Simulation summary

## CS$_2$ (space group P4$_2$/mnm, No. 136), under 4 GPa
HSE06+D3 results
calculated E$_g$ (direct): 3.259 eV

## UGeSe (space group I4/mmm, No. 139), +1% strain applied along the [001] axis
PET-OMat-S (machine-learned potential) results
cell volume per atom: 21.7 A^3/atom
experiment: unstrained UGeSe (I4/mmm): volume 21.87 Å³/atom (diffraction)

## Fe$_2$CoNi$_5$ (space group Pmmm, No. 47)
DFT (PBEsol) results
lattice parameter along the a axis: 3.467 Å
b-axis length: 3.527 Å
cell length c: 6.922 Å
density: 9.107 g cm⁻³
avg. NN distance r$_{NN}$: 2.446 Å
shortest Co–neighbor distance in the first coordination shell: 2.437 Å

## Hf$_3$RhMn$_2$Al$_3$ (space group P-62m, No. 189)
DFT (r2SCAN) results
cell volume per atom: 16.8 A^3/atom

## Ru2Rh3Ag3 (space group Pmm2)
hybrid DFT (HSE06) results
calculated bandgap: 0.00 eV

## HfNbCPb (space group P-3m1, No. 164)
SOGGA results
formation energy from the elements: -0.55 eV per atom

## NiGeO$_2$ (space group P4/nmm, No. 129)
DFT (LDA) results
cell volume per atom: 11.5 A^3/atom

## MgSn$_2$ZnO$_4$ (space group Imm2, No. 44)
rev-vdW-DF2 results
formation energy from the elements: -1.62 eV per atom

## InGa$_6$As$_3$Sb$_4$ (space group R3m, No. 160)
DFT (r2SCAN) results
lattice parameter along the a axis: 4.244 Å
cell length c: 72.97 Å
density: 5.448 g cm⁻³
avg. NN distance r$_{NN}$: 2.564 Å
shortest Ga–neighbor distance in the first coordination shell: 2.456 Å
d$_{max}$ from Ga to its first coordination shell: 2.663 Å

## Fe2Ni7 (space group P-62m), -1.2% biaxial strain in the (10-10) plane
EAM (force field) results
energy relative to the unstrained structure: 3.580 meV per atom
average in-plane stress (tensile positive): -4.566 GPa

## MgHf2N (space group R-3m), started as R-3m
DFT (r2SCAN) results
formation energy from the elements: -0.98 eV per atom

## Ta$_2$W$_3$Ti$_2$ (space group R-3m, No. 166), keeping the Ta$_2$W$_3$Mo$_2$ lattice
DFT (r2SCAN) results
avg. NN distance r$_{NN}$: 2.750 Å
mean bond length between the Ti site and its 8 nearest neighbours: 2.772 Å

## hexagonal NbB$_2$
DFT (r2SCAN) results
C13: 193.6 GPa
C33: 438.9 GPa
C44: 229.3 GPa
Poisson's ratio ν$_H$ in the Hill approximation: 0.210
longitudinal sound velocity v$_l$ (polycrystalline): 9.185 km s⁻¹
polycrystalline transverse sound velocity: 5.563 km s⁻¹

## C$_{12}$H$_{14}$N$_4$O$_6$Zn (space group P-1, No. 2), under 2 GPa
PET-OMAD-S+D3(BJ) (machine-learned potential) results
lowest zone-center optical phonon frequency (negative if imaginary): 45.49 cm^-1

## UPtSn (space group P-62m, No. 189), +1% strain applied along the [1-100] axis
DFT (PBEsol) results
density of states within about 0.2 eV of the Fermi energy: 2.446 states/eV per atom
DOS spin polarization near E$_F$: 73.23 %
maximum atom-resolved spin moment: 2.235 Bohr magnetons
energy relative to the unstrained structure: 0.594 meV per atom
uniaxial stress σ (positive in tension): 0.665 GPa

## Gd2Ni8AlGe (space group Immm)
PET-OMat-S (machine-learned potential) results
shear modulus (VRH average): 60.45 GPa
modulus of elasticity (Hill average): 157.6 GPa
Poisson's ratio ν$_H$ in the Hill approximation: 0.304
longitudinal sound velocity v$_l$ (polycrystalline): 4.994 km s⁻¹
polycrystalline transverse sound velocity: 2.652 km s⁻¹
Debye temperature from elastic constants: 364.1 K